Simulation summary

DFT (PBEsol) predicts that Ni3O4 [Fd-3m] (+3% equibiaxial strain in (001)) has a density of states within about 0.4 eV of the Fermi level of 0.669 states/eV per atom, an energy relative to the unstrained cell of 10.79 meV/atom and a mean in-plane stress, positive in tension of 5.735 GPa.
DFT (PBE) gives cubic perovskite potassium tantalate ((001) biaxial strain, ε_∥ = +2%, ε_⊥ = 0) an energy relative to the unstrained cell of 14.33 meV/atom and a mean in-plane stress, positive in tension of 8.665 GPa.
PW91 gives MgCdCoO3 [P3m1] (remark: doubtful: it includes the strain energy of another functional's geometry) an energy of formation of -1.43 eV/atom.
MACE-MPA-0 (machine-learned potential) predicts that CoNiAl4 [P4/nmm] has a lowest optical phonon at the zone centre (negative if imaginary) of 88.10 cm⁻¹.
LDA (VWN) predicts that La3NbO7 [Cmcm] (ε_[100] = +2.4%, uniaxial) (remark: doubtful) has a mean electron mass of 1.56 m_e.
DFT (LDA) gives MgNiO2 [C2/m] (remark: not the ground state) a net moment of 0.00 μB/atom.
ADP (force field) predicts that Ni [Im-3m] has a volume of 10.6 Å³/atom. In the lab, Ni (Fm-3m) shows a volume of 10.94 Å³/atom (293 K, diffraction).
PBE0 gives 4H-ZnS [P63mc] (started as P63mc (form 1)) a theoretical smallest direct gap of 4.206 eV. In the lab, it shows a band gap of 3.85 eV (4H).
PET-MAD-S 1.6 (machine-learned potential) predicts that B2 PdIn (+3% equibiaxial strain in (001)) (remark: without LO-TO splitting) has a top optical phonon of 131 cm-1.
GW (G0W0 from PBE) gives ordered W0.5Mo0.5S2 [P-6m2] (ε_[11-20] = -2%, uniaxial) a theoretical band gap of 1.24 eV. Experiment gives unstrained W0.5Mo0.5S2 (alloy, P63/mmc) a band gap of 1.4 eV (photoluminescence at ambient conditions).
PET-OMat-S (machine-learned potential) predicts that FeCo6Pt [P4/mmm] has an elastic constant C44 of 122.8 GPa, a Poisson's ratio (Hill average) of 0.243, a longitudinal speed of sound in a polycrystal of 4.866 km/s, a transverse speed of sound in a polycrystal of 2.834 km/s and an elastic Debye temperature of 413.3 K.
PBE+D3 predicts that SnGe2 [C2/m] ((001) biaxial strain, ε_∥ = +3%, ε_⊥ = 0) has a density of states within about 0.2 eV of the Fermi level of 0.086 states/eV per atom, an energy relative to the unstrained cell of 16.29 meV/atom and a mean in-plane stress, positive in tension of 2.832 GPa.
rev-vdW-DF2 predicts that CdSn2CuO4 [P4mm] (at 2 GPa) has a lattice constant a of 3.869 Å, a lattice constant c of 8.247 Å, a density of 6.420 g/cm³, a mean distance to the nearest neighbour of 2.128 Å, a shortest distance from O to its first shell of neighbours of 1.954 Å and a longest distance from O to its first shell of neighbours of 2.312 Å.
DFT (r2SCAN) gives ZrSi2O6 [C222] (+2.4% equibiaxial strain in (001)) an energy relative to the unstrained cell of 6.089 meV/atom and a mean in-plane stress, positive in tension of 2.446 GPa.
hybrid DFT (HSE06) predicts that ordered In0.5Ga0.5As [P3m1] has a theoretical band gap of 0.16 eV. Experiment gives In0.5Ga0.5As (alloy, F-43m) a band gap of 0.72 eV (polycrystal, 300 K, direct, n = 5e16 to 2.5e18 cm-3, photoconductivity).
DFT (PBEsol) predicts that SnGeSe4 [Cmmm] (remark: doubtful: it includes the strain energy of another functional's geometry) has an energy of formation of -0.03 eV/atom.
hybrid DFT (HSE06) gives ScPb2BiO6 [P4/mmm] a theoretical band gap of 1.11 eV.
HSE06@PBE predicts that In2SbCl [Pmn21] (ε_[010] = +2%, uniaxial) has a theoretical band gap of 0.50 eV.
DFT (PBE) predicts that Ge2Si [Imm2] (at 4 GPa) has a hole mass (harmonic mean over directions) of 0.122 m_e.
DFT (PBEsol) predicts that SrPbRu2O6 [Imm2] has a density of states within about 0.4 eV of the Fermi level of 0.578 states/eV per atom, a spin polarisation near the Fermi level of -23.52 % and a largest spin moment on one atom of 1.145 μB.
MACE-MPA-0 (machine-learned potential) gives CdHgAsI [R3m] (+2.25% equibiaxial strain in (11-20)) an energy relative to the unstrained cell of 4.989 meV/atom and a mean in-plane stress, positive in tension of 0.939 GPa.
DFT (LDA) gives Hf2ZrSiO8 [Amm2] a density of 8.148 g/cm³, a mean distance to the nearest neighbour of 1.900 Å, a lattice constant a of 3.584 Å, a lattice constant b of 6.577 Å, a lattice constant c of 10.45 Å and a mean distance from the Si site to its 4 nearest neighbours of 1.816 Å.
DFT (PBE) gives Ta9Co2S6 [P-62m] (+0.75% equibiaxial strain in (0001)) a volume of 18.2 Å³/atom.
DFT (PBEsol) gives CrFe3O6 [R3] (remark: doubtful: it includes the strain energy of another functional's geometry) an energy of formation of -1.50 eV/atom.